DFT results

[r2SCAN] Ga3Ti4W [P4/mmm, tetragonal]: volume per atom = 16 Å^3/atom
[SevenNet-l3i5 (machine-learned potential)] Mo2TaTi [Pmmm, orthorhombic]: volume per atom = 16 Å^3/atom
[PBEsol] Ba2SnZn [Fm-3m, cubic]: volume per atom = 35 Å^3/atom
[rVV10] BaO3Zr [I4/mcm, tetragonal]: volume per atom = 15 Å^3/atom; vs expt.: BaO3Zr (Pm-3m): volume 14.73 Å³/atom (diffraction)
[PET-OMat-S+D3(BJ) (machine-learned potential)] orthorhombic Sb2Se3 [Pnma], -3% biaxial strain in the (100) plane: volume per atom = 26 Å^3/atom; vs expt.: unstrained Sb2Se3 (Pnma): volume 27.09 Å³/atom (diffraction)
[r2SCAN] InMg2Rh4Ti [P4/mmm, tetragonal]: volume per atom = 15 Å^3/atom
[HSE06] BeS [P42/mnm, tetragonal]: volume per atom = 15 Å^3/atom
[HSE06] AsLi2S4Tl [I-42m, tetragonal]: volume per atom = 23 Å^3/atom
[PBEsol] BiNbO4 [I41/a, tetragonal]: volume per atom = 13 Å^3/atom; vs expt.: BiNbO4 (P-1): volume 13.55 Å³/atom (diffraction)
[CHGNet 0.3.0 (machine-learned potential)] GeSi6Sn [Pm, monoclinic]: volume per atom = 23 Å^3/atom
[WC] K2LiNaSSe [Pmm2, orthorhombic], -0.5% (100) biaxial strain: volume per atom = 25 Å^3/atom
[GFN1-xTB (tight binding)] Zr3SeS2 [R32]: volume per atom = 21 Å^3/atom
[LDA] AlGaNa2S4 [I-4, tetragonal]: volume per atom = 21 Å^3/atom
[HSE06] B4HfNi4Zr [Cmmm, orthorhombic]: volume per atom = 10 Å^3/atom
[HSE06] LaRuGe [P4/nmm]: volume per atom = 22 Å^3/atom
[LDA] Br3ClHf2S4 [P1, triclinic]: volume per atom = 23 Å^3/atom
[MS1] FeMnSn2 [Fm-3m, cubic]: volume per atom = 19 Å^3/atom
[HSE12] Ga2In2N3Sb [R3m, rhombohedral], at 4 gigapascals: volume per atom = 17 Å^3/atom
[LDA] GeSi4Sn [P3m1, trigonal]: volume per atom = 22 Å^3/atom
[r2SCAN] AsB5N3P [Imm2, orthorhombic]: volume per atom = 8 Å^3/atom
[PET-OMat-S+D3(BJ) (machine-learned potential)] scheelite-type LuO4V: volume per atom = 11 Å^3/atom; vs expt.: LuO4V (I41/amd): volume 12.80 Å³/atom (298 K, diffraction)
[PBEsol] MgO2Zn [Cm, monoclinic]: volume per atom = 12 Å^3/atom
[N12] TiAu [P4/mmm]: volume per atom = 16 Å^3/atom; vs expt.: TiAu (Pm-3m): volume 17.23 Å³/atom (diffraction)
[PBEsol] rhombohedral O3PbZr [R3m, rhombohedral] (remark: doubtful: two programs disagree under PBEsol): volume per atom = 15 Å^3/atom; vs expt.: O3PbZr (Pbam): volume 14.25 Å³/atom (300 K, diffraction)